1. Mg3TiZn8 in P3m1, In_Mg defect (next to 4 Mg and 12 Zn), 1 of 9 replaced: r²SCAN density of electronic states g(E) within roughly 0.4 eV on either side of the Fermi level 0.470 states/eV per atom
2. TaW2CN2 in P3m1: r²SCAN density of electronic states g(E) within roughly 0.4 eV on either side of the Fermi level 0.296 states/eV per atom
3. Y2ScInN4 in Pmm2, P_N defect (next to 3 In, 2 Sc and 1 Y), 1 of 16 replaced: HSE calculated widest gap in the density of states around EF 1.260 eV, calculated occupied-unoccupied gap 1.260 eV
4. SrCaCr2O8 in I-4m2: HSE unit-cell parameter a 7.422 Å, cell parameter along the c axis 6.386 Å
5. MgZnHf2N4 in C2: GGA-PBEsol (remark: doubtful: it relaxed to a cell whose proportions differ from the given one's by over 8%) cell volume per atom 13.6 Å3/atom
6. Zr2Sn3S5Se5 in P3m1: r2SCAN0 calculated widest gap in the density of states around EF 2.015 eV, calculated occupied-unoccupied gap 2.015 eV
7. BaSrNCl in R3m: HSE ΔHf -1.44 eV/atom
8. double perovskite Ca2AlNbO6 (010), 8.1-Å-thick slab: r²SCAN surface formation energy 1.56 J m-2
9. W7Cr6 in R-3m: GGA-PBEsol density of electronic states g(E) within roughly 0.4 eV on either side of the Fermi level 1.021 states/eV per atom, Hill-averaged shear modulus GH 100.3 GPa, Hill-averaged Young's modulus 271.0 GPa, elastic stiffness constant C11 437.0 GPa, elastic stiffness constant C12 271.3 GPa, elastic stiffness constant C13 207.7 GPa
10. SrAu2ZnSn (100) in I-4m2, 11.0-Å-thick slab: PET-OMAD-S (machine-learned potential) surface formation energy 0.77 J m-2
11. Sc3GaO6 in R-3, Ge_Ga defect (site 1 of 2), 1 of 4 replaced: DFT-LDA calculated widest gap in the density of states around EF 4.183 eV, calculated occupied-unoccupied gap 0.000 eV
12. HgC4N2H4Br2 (100) in C2/m, 17.9-Å-thick slab: HSE12s calculated energy gap 3.17 eV
13. InGa2As2Sb (100) in I-4m2, 4.2-Å-thick slab: DFT-LDA ionization energy 4.94 eV
14. tetragonal thallium monosulfide in I4/mcm: r²SCAN cell volume per atom 26.7 Å3/atom [observed: volume 25.76 Å³/atom (diffraction)]
15. SrMgPd5P2 in P4/mmm, Se_P defect, 1 of 8 replaced: AM05 (remark: doubtful: it includes the strain energy of another functional's geometry) substitution energy 0.67 eV
16. PdTa2Te6 in C2/m, neutral V_Te defect (site 1 of 3), 27-site supercell, all Δμ = 0 relative to the elemental phases: PET-OMAD-S (machine-learned potential) (remark: doubtful: it includes the strain energy of another functional's geometry) formation energy E_f 2.40 eV
17. TiRu6Si5 in Cmmm, (010) surface, 6.2 Å film: r²SCAN avg. NN distance rNN 2.504 Å, slab thickness between the outermost nuclei 4.266 Å, minimum interatomic distance 2.489 Å
18. UFe2P2 in I4/mmm, Zr_U defect, 1 of 5 replaced: GGA-PBEsol density of electronic states g(E) within roughly 0.4 eV on either side of the Fermi level 1.269 states/eV per atom, net spin magnetisation per cell 0.007 Bohr magnetons, largest local spin magnetic moment μ_spin 0.001 Bohr magnetons
19. Co2AsTe2 in P63/mmc, freestanding sheet, 1L: r2SCAN+D3(BJ) energy of cleavage 0.48 J m-2
20. Zr2ZnAl in Amm2, (010) surface, 8.4 Å film: GGA-PBEsol density of electronic states g(E) within roughly 0.2 eV on either side of the Fermi level 1.273 states/eV per atom
21. CaScSe2 (11-20) in R-3m, 3.9-Å-thick slab: r²SCAN avg. NN distance rNN 2.642 Å, slab thickness between the outermost nuclei 2.303 Å, minimum interatomic distance 2.583 Å
22. Hf2ZrTiTe8, neutral V_Hf defect in a sheet, supercell of 36 atoms: AM05 workfunction 5.23 eV
23. Ga2STe2 in Cm: r²SCAN Hill-averaged shear modulus GH 18.54 GPa, Hill-averaged Young's modulus 45.44 GPa, VRH Poisson's ratio 0.225, polycrystalline longitudinal sound velocity 3.282 km/s, shear sound speed (polycrystalline) 1.954 km/s, Debye characteristic temperature from elastic data 209.2 K
24. MgIrCoAl (110) in F-43m, 8.4-Å-thick slab: PBEsol+DMFT calculated energy gap 0.00 eV